Simulation summary

AuCu3-type YIn3 / PBEsol / V/N 23.8 Å^3/atom; vs experiment: volume 24.33 Å³/atom (diffraction)
trigonal SrMg2Bi2 (P-3m1), under uniaxial strain of -1.2% in the [11-20] direction / PBE+D3(BJ) / computed VBM–CBM gap 0.53 eV
IrNi2Cu2 (R-3m) / r2SCAN / DOS within ~0.2 eV of EF 0.943 states/eV per atom
alpha-Zr2N2S, under biaxial strain of +2.4% in the (11-20) plane / r2SCAN / orientationally averaged effective hole mass (harmonic average) 0.457 m₀ / strain energy 13.83 meV/atom / direction-averaged in-plane stress σip (positive for tension) 6.407 GPa